First-principles data

Compound	Symmetry	Method	Result	experimental value
strontium copper germanide (SrCu2Ge2)	I4/mmm	r2SCAN meta-GGA	interband ε2 (0.5 eV) 22; interband ε2 (0.75 eV) 13; interband ε2 (1 eV) 10; interband ε2 (1.25 eV) 8.2; interband ε2 (1.5 eV) 7.1; interband ε2 (2 eV) 8.7	-
Sc-Cu-In compound Sc5Cu4In	P4/mmm	r2SCAN meta-GGA	nearest neighbours (Sc–Cu) 2.80 Å; nearest neighbours (Sc–In) 3.12 Å	-
olivine LMP	-	HSE06 hybrid DFT	sizes of the largest moments within atomic spheres (Mn) 4.25 μB	ordered moment = 4.29 μB (for Mn)
cesium strontium iridium oxide (Cs2SrIrO6)	Fm-3m	r2SCAN meta-GGA	states at Fermi level with spin-orbit coupling 0.53 per eV per atom	-
Sc6SiTe3S2	C2/m	r2SCAN meta-GGA	interband ε2 (3 eV) 7.5; interband ε2 (5 eV) 7.2	-
potassium sodium actinium oxide (K2Na2AcO4)	C2/m	r2SCAN meta-GGA	states at Fermi level with spin-orbit coupling 0.49 per eV per atom	-
C13H19ClO4	P21	r2SCAN+rVV10	distance to the next valence band 0.00 eV	-
Ti-Zn-In compound Ti4Zn2In5	P2/m	r2SCAN meta-GGA	permittivity at 633 nm (ε1) 2.6; permittivity at 633 nm (ε2) 20	-
Sn4P3O12	R3c	r2SCAN meta-GGA	density 3.87 g/cm³	-
yttrium nickel antimonide (YNi2Sb2)	P4/nmm	r2SCAN meta-GGA	resistivity times mean free path along worst axis 26.6 ×10⁻¹⁶ Ω m²	-
C12H9Cl5FeN3P3	P21/m	r2SCAN+rVV10 shifted to the HSE06 gap	onset of direct absorption at 1 per μm 3.73 eV; theoretical onset above band gap 0.04 eV; onset of direct absorption at 10 per μm 3.78 eV; direct absorption at 589 nm 0.00 per μm; efficiency of an ideal solar cell 0.5 μm thick by direct absorption 0.5 %	-
CoCrF6	P-1	r2SCAN+U	elastic constant (C11) 86.2 GPa; elastic constant (C12) -8.2 GPa; elastic constant (C13) 38.5 GPa; elastic constant (C22) 85.3 GPa; elastic constant (C23) 42.0 GPa; elastic constant (C33) 134 GPa	-
AcLa3O4Cl4	Pmm2	r2SCAN meta-GGA	mean Bader charge (La) 2.13 e; mean Bader charge (Ac) 2.26 e; mean Bader charge (O) -1.36 e; mean Bader charge (Cl) -0.80 e	-
Ti9C2N4	P-3c1	r2SCAN meta-GGA	states at the Fermi level 0.68 per eV per atom	-
Fe2Cu2Ge4O13	P21/m	r2SCAN+U	nearest neighbours (Ge–O) 1.71 Å; nearest neighbours (Cu–O) 1.93 Å; nearest neighbours (Fe–O) 1.97 Å	-
Ta-V-Sn compound Ta5VSn2	P-4m2	r2SCAN meta-GGA	electrons per atom (filled shells, Sn 5p) 3.0; band centre from the Fermi level (filled shells, Sn 5p) -3.62 eV	-